formula	symmetry	case	method	mean atomic volume [Å3/atom]	lab value
C2HgN2	#122	external pressure of 0.5 GPa	optPBE-vdW	20.4	C2HgN2 (I-42d) at ambient pressure: volume = 20.64 Å³/atom (diffraction)
ordered In0.25Ga0.25Al0.5N	#38	-	MACE-MPA-0 (machine-learned potential)	12.1	-
tantalum disulfide	#166	-2.4% (0001) biaxial strain	HSE06+D3(BJ)	17.7	unstrained TaS2 (Fmm2): volume = 35.06 Å³/atom (diffraction)
perovskite MgNi3C	-	-	GGA-PBEsol	10.7	-
CdLiPSe4	#82	-	BEEF-vdW	28.3	-
Ta5W	P-3m1	at 4 GPa	HSE	17.4	-
SnCdPb2Te4	#99	-	GGA-PBEsol	31.3	-
SnInZn2Pd4	#123	-	GGA-PBEsol	15.6	-
ThNa2Br6	#162	-	r2SCAN+D3(BJ)	33.0	-
PbZnAg2S4	#121	external pressure of 3 GPa	PET-OMat-S (machine-learned potential)	23.1	-
AuPd	I41/amd	-	r²SCAN	16.2	-
SbGa2Al3As6	#156	-	SOGGA	24.1	-
Ir2CaGe2	#69	-	DFT-LDA	17.3	-
ordered Cd0.6Zn0.4Se0.8Te0.2	#8	-	Stillinger-Weber (force field)	26.8	-
TiCsFrCl6	#216	-	PET-MAD-S 1.6+D3(BJ) (machine-learned potential)	29.3	-
ordered Zn0.5Mg0.5O	#59	-	GGA-PBEsol	9.5	-
Au2VNb	#123	+0.75% (110) biaxial strain	optPBE-vdW	16.8	-
CuPtMg4Ge2	#187	-	HSE	17.7	-
sodium disulfide	#12	-	r²SCAN	20.8	NaS (R-3m): volume = 26.23 Å³/atom (diffraction)
ordered Ga0.5Al0.5As0.5Sb0.5	#156	external pressure of 4 GPa	r²SCAN	24.4	-
Cu3Pt2	#166	-2.4% (0001) biaxial strain	GGA-PBEsol	12.7	-
Na3As-type sodium phosphide	-	-	PET-OMAD-S (machine-learned potential)	23.2	volume = 23.32 Å³/atom (165 K, diffraction)
BaZnO2	P3121	-3% uniaxial strain along [1-100]	rigid-ion Morse (force field)	16.9	unstrained BaZnO2 (P3121): volume = 16.84 Å³/atom (diffraction)
zinc-blende magnesium oxide	-	-	r²SCAN	11.8	MgO (Fm-3m): volume = 9.44 Å³/atom (diffraction)